Calculated properties

Q: What does AM05 give for LiCrSi2O6 (C2/c) (no spin) (remark: doubtful: it includes the strain energy of another functional's geometry)?
A: The energy relative to the ferromagnetic start is 1330 meV per Cr atom.

Task: estimate the PBE result for B2AlP2As (P3m1) (-1.2% uniaxial strain along [0001]).
Answer: volume 15 Å³ per atom

Q: What does PBE give for Al4As3P (P-43m) (remark: without LO-TO splitting)?
A: The highest zone-center phonon is 386 cm⁻¹.

Task: estimate the HSE06@PBE result for W4S3Se4Te (P3m1) (at 1.5 GPa).
Answer: theoretical band gap 1.0 eV

Task: estimate the revPBE result for Ba2ScTaO6 (P4/mmm) (remark: doubtful: it includes the strain energy of another functional's geometry).
Answer: formation energy -3.0 eV per atom

Task: estimate the LDA result for t-hafnium(IV) oxide (+3% uniaxial strain along [001], other dimensions held).
Answer: energy relative to the unstrained cell 10.09 meV/atom and uniaxial stress, positive in tension 9.646 GPa

Q: What does r2SCAN give for Sc2AlBN4 (Pm)?
A: The electron effective mass is 0.57 electron masses.

Q: What does PET-MAD-S 1.6 (machine-learned potential) give for AgCuIn4 (I422) (+3% uniaxial strain along [001], other dimensions held)?
A: The lowest optical phonon at the zone centre (negative if imaginary) is 49.24 cm⁻¹.

Q: What does MACE-MPA-0 (machine-learned potential) give for RuCo3Si4 (R3) (-1% biaxial strain in the (0001) plane)?
A: The energy relative to the unstrained cell is 2.961 meV/atom and the mean in-plane stress, positive in tension is -4.218 GPa.

Task: estimate the PBEsol result for Pd2TeSe (P-6m2) (at 3 GPa).
Answer: density of states within about 0.4 eV of the Fermi level 0.703 states/eV per atom

Q: What does MACE-MPA-0 (machine-learned potential) give for Lu2Ge2O5 (P-3m1) (remark: doubtful: it includes the strain energy of another functional's geometry)?
A: The formation energy is -2.3 eV per atom.

Q: What does rigid-ion Morse (force field) give for rock-salt nickelous oxide?
A: The volume is 9 Å³ per atom.
When NiO (Fm-3m) is measured, the volume is 9.11 Å³/atom (diffraction).

Q: What does PBEsol give for Cd2SeTe (R-3m)?
A: The volume is 25 Å³ per atom.

Q: What does PBE give for CoRuSi2 (P4mm)?
A: The lattice constant a is 3.081 Å, the lattice constant c is 5.212 Å, the density is 7.256 g/cm³, the mean distance to the nearest neighbour is 2.335 Å, the shortest distance from Ru to its first shell of neighbours is 2.418 Å and the longest distance from Ru to its first shell of neighbours is 3.081 Å.

Q: What does PBEsol give for GeTi3O8 (P312) (-1.5% uniaxial strain along [0001]) (remark: doubtful)?
A: The hole mass (harmonic mean over directions) is 1.762 m_e.

Q: What does PBE give for NbPS (Immm)?
A: The density of states within about 0.2 eV of the Fermi level is 0.599 states/eV per atom.